DFT results

## InGaAl2S5O in P1, under biaxial strain of -3% in the (001) plane
PBEsol results
longest distance from In to its first shell of neighbours: 2.607 Å
strain normal to the (001) plane: 2.102 %

## zirconium(III) nitride in P63/mmc
rev-vdW-DF2 results
remark: doubtful
mean Fermi velocity: 4.584 10⁵ m/s

## rock-salt titanium(III) nitride in Fm-3m, +2% uniaxial deformation along [001]
PBE results
lowest optical phonon at the zone centre (negative if imaginary): 448.0 cm⁻¹

## PdNi3Sn4 in Pm
PBEsol results
energy of formation: -0.33 eV per atom

## C54 TiGe2 in Fddd
r²SCAN results
lattice constant a: 5.044 Å
lattice constant b: 8.623 Å
lattice constant c: 8.736 Å
density: 6.752 g/cm³
mean distance to the nearest neighbour: 2.618 Å
shortest distance from Ge to its first shell of neighbours: 2.618 Å
experiment: a = 8.618, b = 5.037, c = 8.796 Å (powder XRD, on the paper's own axes), density 6.69 g/cm³ (TiSi2 type, X-ray)

## Fe4Mn in I4/mmm
vdW-DF-C09 results
net moment: 1.85 μB per atom

## Mo2FeCo3Ga2 in Pn-3m
PBE results
lattice constant a: 5.888 Å

## Ga5P2As3 in Imm2, +1% uniaxial strain along [010]
GFN1-xTB (tight binding) results
energy relative to the unstrained cell: 0.643 meV/atom
uniaxial stress, positive in tension: 0.877 GPa

## LiCa3MgB3N6 in R-3m, under biaxial strain of +1.2% in the (0001) plane
HSE06 results
theoretical band gap: 3.16 eV

## SrBaHf2O6 in P4/mmm, -1.5% uniaxial deformation along [110]
HSE06@PBE results
theoretical smallest direct gap: 5.581 eV

## In3GaPSb2As in Pmm2, -3% uniaxial strain along [001], other dimensions held
PBEsol results
remark: without LO-TO splitting
top optical phonon: 312 cm⁻¹

## zirconium chloride in P2/c, at 1.5 GPa
PBE+D3(BJ) results
volume: 25.0 Å³ per atom
experiment: ZrCl4 (P2/c) at ambient pressure: volume 27.82 Å³/atom (diffraction)

## Mo3WS8 in Imm2, +1.5% uniaxial strain along [100]
GFN1-xTB (tight binding) results
remark: doubtful: it relaxed to a cell whose proportions differ from the given one's by over 8%
volume: 17.7 Å³ per atom

## L10 MnPd
PBE results
remark: not the ground state
volume: 15.2 Å³ per atom
experiment: volume 14.84 Å³/atom (diffraction)

## Cs2VO3 in Cmcm
r²SCAN results
net moment: 0.17 μB per atom

## Sc3Y2Al3N8 in Cm
LDA results
remark: doubtful: it includes the strain energy of another functional's geometry
energy of formation: -1.85 eV per atom